Simulation summary

compound  symmetry  case  functional  calculated band-gap energy [eV]  measured
vacancy-ordered double perovskite rubidium hexabromotellurate  -  -  GGA-PBE  2.05  optical gap 2.0 eV (300 K, diffuse reflectance)
HfMoN2  P-6m2  (11-20) surface, 8.9 Å film  DFT-LDA  0.00  -
SnGeO4  I41md  -  HSE06@PBE  2.45  -
L12 Ni₃Fe(111) surface  -  thickness t = 10.2 Å  vdW-DF-C09  0.00  -
α-SnSe  Pnma  -  DFT-LDA  0.50  band gap 0.9 eV (orthorhombic GeS type)
cubic CsRbPtCl₆  F4̄3m  -  HSE06@PBE  3.38  -
BaTaS3  P63/mmc  (10-10) surface, 17.6 Å film  r²SCAN  0.00  -
orthorhombic Sc₂In₂AlN₅  Imm2  -  GGA-PBEsol  1.44  -
AlInN2  P-4m2  -  HSEsol  2.25  Al0.5In0.5N (alloy, wurtzite, P63mc): optical gap 2.56 eV (film, sputtered on sapphire, degenerate n-type 10^20-10^21 cm-3, Burstein-Moss shifted)
MgTa2O6  P42/mnm  (001) surface, 18.4 Å film  GGA-PBEsol  2.64  bulk MgTa2O6 (P42/mnm): band gap 4.28 eV (absorption edge in optical transmission)
rhombohedral LiNbS₃(112̄0) surface  R3c  thickness t = 12.6 Å  GGA-PBE  0.93  -
rock-salt aluminum nitride  -  -  DFT-LDA  4.47  AlN (phase not stated): band gap 6.2 eV (298 K, second group's measurement, ±0.1 eV, optical absorption)
cubic LaY₃N₄  Pm3̄m  -  B3LYP  1.21  -
monoclinic HfTiS₄  P2/m  sheet, 2 monolayers  HSE  1.03  -
hexagonal Nb₂CO  P6̄m2  -  DFT-LDA  0.00  -
cubic sodium selenoantimonate  -  -  GW (G0W0 from PBEsol)  2.07  -
Nb (niobium metal)  -  (111)-oriented surface, thickness t = 3.8 Å  optB88-vdW  0.00  bulk Nb (Im-3m): band gap 0 eV (a metal, no gap)
tetragonal Hf₂Ni₂Al  P4/mbm  -  DFT-LDA  0.00  -
monoclinic InGaBAlP₄  Pm  -  GGA-PBEsol  0.54  -
cubic boron nitride(110) surface  -  thickness t = 6.4 Å  GGA-PBEsol  2.13  bulk BN (cubic, F-43m): band gap 6.4 eV
trigonal CdHg₂Te₃  P3m1  -  r²SCAN  0.00  -
orthorhombic PbSn₃O₄  Pmm2  -  HSE  0.75  -
orthorhombic SnGeSSe  Pmc2₁  -  HSE06@PBE  0.95  -
orthorhombic GeS₂ (germanium(IV) sulfide)  Fdd2  -  GGA-PBEsol  2.36  GeS2 (amorphous, glass): optical gap 3.2 eV (approximate)
tetragonal Fe₂Ni(110) surface  I4/mmm  thickness t = 3.5 Å  GGA-PBEsol  0.00  -
rhombohedral HgZnSeTe(112̄0) surface  R3m  thickness t = 6.5 Å  HSE  1.80  -
orthorhombic Y₂Mn₂AlSb  Amm2  -  r²SCAN  0.00  -
tetragonal strontium titanium oxide(100) surface  I4/mcm  thickness t = 8.3 Å  HSE  3.90  SrTiO3 (perovskite, I4/mcm): band gap 3.25 eV (single crystal, 8 K, time-gated photoluminescence)
ferroelectric LN(112̄0) surface  -  thickness t = 10.4 Å  HSE06@PBE  5.04  bulk LiNbO3 (R3c): band gap 4.0 eV (approximate)
monoclinic TiVSi₄(001) surface  P2/c  thickness t = 8.1 Å  r²SCAN  0.00  -
orthorhombic PbSe (lead(II) selenide)  Cmcm  -  HSEsol  1.18  PbSe (phase not stated): band gap 0.26 eV (direct, at L point)
rhombohedral K₄HgP₂(112̄0) surface  R3̄m  thickness t = 8.4 Å  GGA-PBE  0.35  -